PBEsol predicts that the yttrium gold silicide YAuSi in P63/mmc (on the lattice of YCuSi) has an avg. NN distance rNN of 2.576 Å and a mean distance d_avg of the 3 nearest atoms from the Au site of 2.358 Å.
PBEsol gives BaCu2SiSe4 in I222 (-0.8% uniaxial strain along [100]) an E(ε) − E(0) of 0.322 meV atom⁻¹ and a uniaxial normal stress (compression negative) of -0.479 GPa.
r²SCAN gives PbCdSn2TeSe3 in C2 a density of 6.799 g/cm^3, an avg. NN distance rNN of 2.941 Å, a unit cell dimension a of 8.611 Å, a length of lattice vector b of 17.24 Å, a c lattice constant of 7.426 Å and a conventional-cell β of 125.2 deg.
rev-vdW-DF2 gives Zr2SnSSe5 in P3m1 (remark: doubtful: the gap is so narrow that the bands may be inverted) an effective mass of electrons of 0.42 m₀.
r²SCAN predicts that W2Pt2AlCu intermetallic in P21/m (-2% biaxial strain in the (001) plane) has a mean atomic volume of 14 Å^3/atom.
r²SCAN+D3(BJ) predicts that CTe2 in Pbcn (at 1 GPa) has an effective mass of electrons of 0.54 m₀.
r²SCAN predicts that NbW2 intermetallic in Fd-3m has an incompressibility of 258 GPa.
PET-OMat-S (machine-learned potential) predicts that ScInC3N6 in Cm has an isotropic shear modulus μ (Hill approximation) of 36.58 GPa, a Young's modulus (Voigt–Reuss–Hill average) of 90.70 GPa, a νH of 0.240, a vL (polycrystal) of 5.519 km s⁻¹, a polycrystalline transverse sound velocity of 3.228 km s⁻¹ and a θD from elastic constants of 465.1 K.
r²SCAN+rVV10 gives the lithium rhenium chloride Li2ReCl6 in P-31m (remark: not the ground state) a formation energy from the elements of -1.5 eV atom⁻¹.
r²SCAN gives chalcopyrite AgAlS2 in I-42d an incompressibility of 71 GPa.
r²SCAN+rVV10 predicts that TiTeSe in P-3m1 has a density of 5.637 g/cm^3, an avg. NN distance rNN of 2.641 Å, a unit cell dimension a of 3.662 Å, a c lattice constant of 25.81 Å and a mean distance d_avg of the 6 nearest atoms from the Ti site of 2.663 Å. When TiTeSe (CdI2 type, P-3m1) is measured, the density is 5.79 g/cm³ (X-ray diffraction).
PBEsol gives the potassium indium sulfide KInS2 in Pna21 a mean atomic volume of 28 Å^3/atom. Measurements on KInS2 (C2/c) find a volume of 27.91 Å³/atom (diffraction).
HSE06 predicts that Sc3HfCd4 intermetallic in P4/mmm has a mean atomic volume of 22 Å^3/atom.
r²SCAN+D3(BJ) predicts that thiourea (CH4N2S) phase VI (at 6 GPa) has an effective mass of electrons of 1.61 m₀.
rVV10 gives C2H18CdN2O12S2 in P-1 a mean atomic volume of 9 Å^3/atom. In the lab, it shows a volume of 9.09 Å³/atom (293 K, diffraction).
PET-OMat-S (machine-learned potential) predicts that Fe7Rh3PdNi3 intermetallic in P4mm (remark: without LO-TO splitting) has a highest Γ-point phonon frequency of 265 1/cm.